{"compound": "IrPtSi", "space_group": "F-43m", "system": "(110) slab, 11.9 Å thick", "method": "HSE06 hybrid DFT", "calculated band gap Eg [eV]": 0.00}
{"compound": "LiLa4Ti3O12", "space_group": "P-1", "method": "HSE06 hybrid DFT", "highest spin moment of any atom [Bohr magnetons]": 0.651}
{"compound": "Hf4AlC3", "space_group": "P63/mmc", "system": "H_i[0] center, supercell size: 48 atoms", "method": "r2SCAN meta-GGA", "largest displacement of a host atom [angstrom]": 0.272}
{"compound": "KNa2AsI6", "space_group": "R3", "system": "K_Na[0] center (site 2 of 2), supercell size: 40 atoms", "method": "r2SCAN meta-GGA", "mean radial shift ⟨Δr⟩ of the defect's first neighbours (negative if inward) [angstrom]": 0.159, "largest displacement of a host atom [angstrom]": 0.318}
{"compound": "Ga5Al3As7Sb", "space_group": "Pm", "method": "DFT-LDA", "calculated largest gap near EF [eV]": 0.228, "calculated highest occupied to lowest unoccupied eigenvalue gap [eV]": 0.228}
{"compound": "MnCo3", "space_group": "I4/mmm", "method": "HSE06 hybrid DFT", "net magnetic moment μ [Bohr magnetons per atom]": 2.30, "measured": "Co0.75Mn0.25 (alloy, Fm-3m): saturation moment per atom 0.5 μB (magnetisation)"}
{"compound": "MAX-phase Cr2GaN", "system": "Al_Cr center, 1/16 substitution", "method": "r2SCAN meta-GGA", "remark": "doubtful: the cells may be in different spin or electronic states, so their differences needn't come from the stated change", "energy of substitution [eV]": -0.37}
{"compound": "TiTaMo3", "space_group": "Fmm2", "system": "(010) slab, 6.8 Å thick", "method": "HSE06 hybrid DFT", "calculated band gap Eg [eV]": 0.00}
{"compound": "La3Rh7Au2", "space_group": "C2/m", "system": "La_Rh[0] center (6-fold site), 36 atoms per supercell, pure elements as reference", "method": "r2SCAN meta-GGA", "formation enthalpy [eV]": 1.35}
{"compound": "Sc5As3", "space_group": "P63/mcm", "system": "V_Sc[0] center (8-fold site), supercell size: 48 atoms", "method": "r2SCAN+SOC", "average DOS within approximately ±0.4 eV of the Fermi level [states/eV per atom]": 0.691}
{"compound": "Ge2SbSe3", "space_group": "P-1", "system": "Sb_i[0] center, 36 atoms per supercell, pure elements as reference", "method": "r2SCAN+rVV10", "formation enthalpy [eV]": 1.18}
{"compound": "SrPt5", "space_group": "P6/mmm", "system": "Ar_i[0] center, Sr-rich case, periodic cell with 36 atoms", "method": "LAK", "remark": "doubtful: it includes the strain energy of another functional's geometry", "formation enthalpy [eV]": 4.26}
{"compound": "Mg3Au4Zn", "space_group": "P4/mmm", "method": "DFT (PBEsol)", "average DOS within approximately ±0.2 eV of the Fermi level [states/eV per atom]": 0.252, "G_VRH [GPa]": 31.31, "E_VRH [GPa]": 85.17, "elastic stiffness constant C11 [GPa]": 116.9, "elastic stiffness constant C12 [GPa]": 88.56, "elastic stiffness constant C13 [GPa]": 96.96}
{"compound": "Ga3Al2As2Sb3", "space_group": "I-4m2", "system": "(100) slab, 8.4 Å thick", "method": "DFT (PBEsol)", "remark": "doubtful: the cells may differ in a second way, such as a distortion that only some of them made, so their differences needn't come from the stated change", "EA [eV]": 4.14}
{"compound": "Ni2Pd4AgBi", "space_group": "P4/mmm", "method": "PET-OMat-S (machine-learned potential)", "bulk modulus [GPa]": 139}
{"compound": "Ti2MoAl", "space_group": "P4/mmm", "system": "Al_Ti[0] center, supercell size: 32 atoms", "method": "MS-B86bl", "average DOS within approximately ±0.4 eV of the Fermi level [states/eV per atom]": 0.700}